DFT results

| crystal | symmetry | system | theory | result | observed |
|---|---|---|---|---|---|
| tetragonal AuI | P4_2/ncm | - | PBE+D3(BJ) | theoretical bandgap energy 1.31 eV | - |
| m-Ni4B3 | - | (001) plane strained biaxially by +1% | MACE-MPA-0 (machine-learned potential) | mean atomic volume 8.5 Å³ per atom | unstrained Ni4B3 (C2/c): volume 8.52 Å³/atom (diffraction) |